First-principles data

Calculations on ZrMnCu2 (P4mm) (on the lattice of ZrTiCu2) with r²SCAN yield a calculated electronic band gap of 0.00 eV.

With Tersoff (force field), we obtain for α-quartz SiO2 (P3121) (+1.5% biaxial strain in the (0001) plane) (remark: without LO-TO splitting) a highest-frequency Γ mode without LO–TO splitting of 1220 cm^-1. Experimentally, unstrained SiO2 (P3221) has a highest zone-centre phonon of 1157 cm⁻¹ (1.5 K, infrared reflectivity fit).

Calculations on orthorhombic strontium iodide (Pnma, No. 62) (uniaxial strain ε = -0.75% along [100]) with PET-MAD-S 1.6 (machine-learned potential) yield a strain energy E_s of 0.176 meV atom⁻¹ and a uniaxial tensile stress (negative in compression) of -0.175 GPa.

Calculations on monoclinic TaVO5 (P2/m, No. 10) with GGA-PBEsol (remark: doubtful: it relaxed to a cell whose proportions differ from the given one's by over 8%) yield a volume of 15.7 Å³ per atom. In the lab, TaVO5 (Pnma) shows a volume of 16.19 Å³/atom (diffraction).

Calculations on orthorhombic Fe2Ru3Ni3 (Pmmm, No. 47) (uniaxial strain ε = -1.2% along [010]) with GGA-PBE yield a magnetic moment of 0.78 Bohr magnetons per atom.

Calculations on tetragonal Sr3Ti2HfO9 (P4/mmm, No. 123) (+0.75% (001) biaxial strain) with GGA-PBE yield an electron effective mass of 0.66 m₀.

With PET-MAD-S 1.6 (machine-learned potential), we obtain for orthorhombic MgPbF4 (Pmn21, No. 31) (remark: doubtful: it includes the strain energy of another functional's geometry) a heat of formation of -3.06 eV atom⁻¹.

With MACE-MPA-0 (machine-learned potential), we obtain for monoclinic W2TaGeSi5 (Cm, No. 8) a shear modulus (VRH average) of 160.3 GPa, a Young's modulus (Voigt–Reuss–Hill average) of 394.6 GPa, a ν (Hill average) of 0.231, a polycrystalline longitudinal sound velocity of 6.769 km s⁻¹, a transverse sound velocity v_t of the polycrystalline aggregate of 4.005 km s⁻¹ and an elastic-constant Debye temperature T_D of 547.2 K.

With GGA-PBE, we obtain for WO3 (Pm-3m) (+2% uniaxial strain along [001], other dimensions held) a strain energy E_s of 9.699 meV atom⁻¹ and a uniaxial tensile stress (negative in compression) of 10.97 GPa.

Calculations on In3GaAl2N6 (Cm) (-1.2% biaxial strain in the (001) plane) with GGA-PBEsol yield a volume of 12.8 Å³ per atom.

Calculations on orthorhombic barium cuprate (Cmcm, No. 63) with PW91 yield a density of states within about 0.2 eV of the Fermi energy of 0.172 states/eV per atom.

Calculations on monoclinic TaNbO5 (P21/m, No. 11) (-3% (001) biaxial strain) with GGA-PBEsol yield a unit cell dimension a of 3.783 Å, a b of 3.717 Å, a unit cell dimension c of 13.28 Å, a density of 6.293 g/cc, an average nearest-neighbour interatomic distance of 1.900 Å and a shortest O nearest-neighbour distance of 1.862 Å.

Calculations on tetragonal Sr3HfTiO7 (I4mm, No. 107) (uniaxial strain ε = +1.2% along [100]) with GGA-PBEsol yield a strain energy E_s of 1.501 meV atom⁻¹ and a uniaxial tensile stress (negative in compression) of 3.086 GPa.

Calculations on orthorhombic aluminum tantalate (Cmc21, No. 36) with LDA yield a calculated electronic band gap of 3.26 eV.

Calculations on monoclinic diphosphorus triselenide (P21/c, No. 14) with PBE+D3(BJ) yield an average P-site bond length (3 nearest neighbors) of 2.316 Å.

Calculations on FePtPdNi (Pmmm) with PW91 yield a density of states within about 0.2 eV of the Fermi energy of 0.854 states/eV per atom, a mean magnitude of the group velocity on the Fermi surface of 3.121 10⁵ m/s, a spin polarization near the Fermi level of -55.16 % and a maximum site-projected spin moment of 3.123 Bohr magnetons.

Calculations on tetragonal Fe4AsPCl2 (P4mm, No. 99) (nonmagnetic calculation) with PBE+D3(BJ) yield a density of states within about 0.4 eV of the Fermi energy of 0.791 states/eV per atom.

With GGA-PBE, we obtain for monoclinic zinc metavanadate (C2, No. 5) (+2.4% (001) biaxial strain) (remark: doubtful: this method may have relaxed the cell to another structure than the given one) an electron effective mass of 5.42 m₀.

Calculations on γ-titanium aluminide with r²SCAN yield a K_0 of 120 GPa. Experiment gives TiAl (γ, P4/mmm) a bulk modulus of 110 GPa (298 K).

With GGA-PBEsol, we obtain for orthorhombic Sr3PSb (Pmm2, No. 25) a volume of 39.9 Å³ per atom.

With GGA-PBEsol, we obtain for monoclinic Co3Ni3Sn4TeS3 (Cm, No. 8) a unit cell dimension a of 9.508 Å, a b of 5.363 Å, a unit cell dimension c of 9.307 Å, a density of 7.799 g/cc, an average nearest-neighbour interatomic distance of 2.315 Å and a β angle of the conventional unit cell of 109.4 °.

Calculations on tetragonal TaPdGe (P4/nmm, No. 129) with revPBE yield a density of states within about 0.2 eV of the Fermi energy of 0.655 states/eV per atom.

Calculations on bixbyite Al2O3 (Ia-3) with GGA-PBEsol yield a density of 3.829 g/cc, an average nearest-neighbour interatomic distance of 1.864 Å, a unit cell dimension a of 8.910 Å and an average Al-site bond length (6 nearest neighbors) of 1.921 Å. In experiments on Al2O3 (corundum, R-3c), the density is 3.9 g/cm³ (sapphire).

With r²SCAN, we obtain for tetragonal perovskite strontium hafnate (remark: doubtful: it includes the strain energy of another functional's geometry) a heat of formation of -3.74 eV atom⁻¹. As measured, SrHfO3 (monoclinic) has a formation enthalpy of -1827 kJ/mol.